Computed values

ordered Ge₀.₅Si₁.₅C₃ (Cm)
functional: r²SCAN
electronic density of states near the Fermi level (within about 0.2 eV): 0.083 states/eV per atom

NbTaTe₅ (Pm), at 2 GPa
functional: GGA-PBE
maximum first-shell bond length around tantalum: 2.841 Å
change in cell volume: -4.175 %

NiFe₅Mn₂ (Amm2)
functional: revPBE
net spin moment: 1.8 μB per atom

MoSn₃S₈ (P-6m2)
functional: r²SCAN+D3(BJ)-ATM+SOC
volume: 22 Å³ per atom

ordered Hf₀.₅Zr₀.₅NbO₄ (Pmm2), -1% biaxial strain in the (001) plane
functional: PET-MAD-S 1.6 (machine-learned potential)
volume: 11 Å³ per atom

Fe4CoPd (Pm)
functional: EAM (force field)
remark: doubtful: it relaxed to a cell whose proportions differ from the given one's by over 8%
volume: 12 Å³ per atom

MoNb₂TiN₄ (P3m1), -1% biaxial strain in the (11-20) plane
functional: r²SCAN
volume: 10 Å³ per atom

LiZnPS4 (I-4), -1.5% biaxial strain in the (001) plane
functional: GGA-PBEsol
relative change in the (001) interplanar spacing: 1.919 %

MnP-type NiSi (Pnma)
functional: MACE-MPA-0 (machine-learned potential)
volume: 12 Å³ per atom
observed: volume = 12.10 Å³/atom (diffraction)

GaTlSeTe (P3m1)
functional: PET-OMat-S+D3(BJ) (machine-learned potential)
volume: 30 Å³ per atom

CuSnO2, sheet
functional: PBE+D3
remark: doubtful
electronic density of states near the Fermi level (within about 0.2 eV): 0.238 states/eV per atom

InBN₂ (P-6m2)
functional: SCAN
volume: 12 Å³ per atom

ordered Cd₀.₂₅Hg₀.₇₅S₀.₂₅Te₀.₇₅ (Pmm2), +1.5% uniaxial strain along [100]
functional: GGA-PBE
lattice parameter a: 4.660 Å
b-axis lattice constant: 9.209 Å
lattice parameter c: 6.385 Å
mass density: 6.843 g/cm^3
average nearest-neighbor distance ⟨dNN⟩: 2.744 Å
shortest bond length from Te to its first coordination sphere: 2.843 Å

Na3Fe3MnO8 (R-3m)
functional: PBE+U
volume: 12 Å³ per atom

gamma-germanium(IV) nitride
functional: r²SCAN
calculated direct gap Eg,dir: 2.684 eV

Ti₃SrBa₂O₉ (Cmmm), -2.4% uniaxial strain along [100]
functional: r²SCAN
lattice parameter a: 5.483 Å
b-axis lattice constant: 16.91 Å
lattice parameter c: 3.997 Å
mass density: 5.823 g/cm^3
average nearest-neighbor distance ⟨dNN⟩: 2.125 Å
shortest bond length from Ba to its first coordination sphere: 2.742 Å

B3 aluminum arsenide
functional: GGA-PBE
εs: 12
observed: static permittivity = 10.1 (zincblende, 300 K)

ordered Ba₀.₅Ca₀.₅SnO₃ (Amm2)
functional: SevenNet-0 (machine-learned potential)
volume: 14 Å³ per atom

AlGa₂As₃ (P3m1), +2% uniaxial strain along [11-20]
functional: LDA
strain energy: 3.083 meV per atom
uniaxial normal stress (compression negative): 2.169 GPa

antiperovskite SnCa₃O, +2.25% shear strain between [001] and [110]
functional: SevenNet-l3i5 (machine-learned potential)
remark: without LO-TO splitting
maximum zone-center phonon frequency (no LO-TO splitting): 283 cm⁻¹

Cu₂Pt (P-3m1), +0.5% biaxial strain in the (0001) plane
functional: GGA-PBE
lattice parameter a: 2.712 Å
lattice parameter c: 6.368 Å
mass density: 13.19 g/cm^3
average nearest-neighbor distance ⟨dNN⟩: 2.585 Å
shortest bond length from Cu to its first coordination sphere: 2.531 Å
maximum first-shell bond length around copper: 2.712 Å

CdZnTe2 (Pmm2), +0.5% biaxial strain in the (001) plane
functional: GGA-PBE
harmonic mean of the directional hole effective masses: 0.153 m_0
strain energy: 0.189 meV per atom
half-trace of the in-plane stress tensor (compression negative): 0.237 GPa

TiCuBaO₄ (I4mm)
functional: MACE-MPA-0 (machine-learned potential)
formation energy from the elements: -2.1 eV/atom

Ba₃SiS (Pm-3m)
functional: SevenNet-0 (machine-learned potential)
longitudinal sound velocity vl (polycrystalline): 3.274 km/s
speed of sound (shear waves, polycrystal): 1.869 km/s
elastic Debye temperature θD: 179.8 K

Ge2Si5C5 (Cm), +3.38% shear strain between [010] and [100]
functional: rVV10
calculated energy band gap: 0.0 eV

TeSe₅ (C2), -2.4% biaxial strain in the (001) plane
functional: PBE+D3(BJ)
lattice parameter a: 13.80 Å
b-axis lattice constant: 7.983 Å
lattice parameter c: 5.360 Å
mass density: 5.875 g/cm^3
average nearest-neighbor distance ⟨dNN⟩: 2.503 Å
shortest bond length from Te to its first coordination sphere: 2.630 Å

BaFePO5 (C2)
functional: PBE+U
lattice parameter a: 12.94 Å
b-axis lattice constant: 7.494 Å
lattice parameter c: 7.618 Å
lattice angle β of the conventional cell: 90.00 °

bcc niobium metal
functional: GGA-PBEsol
mass density: 8.854 g/cm^3
average nearest-neighbor distance ⟨dNN⟩: 2.829 Å
lattice parameter a: 3.266 Å
average distance from the Nb site to its 8 nearest neighbors: 2.829 Å
observed: density = 8.57 g/cm³ (at STP), a = 3.29 Å (bcc, 298 K)

SnPbSTe (R3m), on the lattice of HgPbSTe
functional: GGA-PBEsol
average nearest-neighbor distance ⟨dNN⟩: 2.681 Å
average distance from the Sn site to its 4 nearest neighbors: 2.746 Å

C11b tungsten disilicide
functional: WC
formation energy from the elements: -0.4 eV/atom
observed: formation enthalpy = -92.885 kJ/mol

Si₂GeN₄ (P2₁/m), -2.4% biaxial strain in the (100) plane
functional: HSE06@PBE
calculated direct gap Eg,dir: 5.629 eV

molybdenum ditelluride, nanosheet
functional: GGA-PBEsol
ionization energy: 4.9 eV